DFT results

cubic GdAlO₃ (Ia3̄) was studied in an estimate of Ce³⁺'s light (PBEsol ΔSCF and a learned potential's force constants), where its Ce(III) luminescence Stokes shift (est.) equals 0.27 eV and its estimated bandwidth of each component of the Ce³⁺ emission doublet at 300 K equals 221 meV.
Within an estimate of Ce³⁺'s light (r²SCAN+U ΔSCF and a learned potential's force constants), cubic Rb₂NaYH₆ (Fm3̄m) is found to have a Ce(III) luminescence Stokes shift (est.) of 0.21 eV and an estimated bandwidth of each component of the Ce³⁺ emission doublet at 300 K of 300 meV.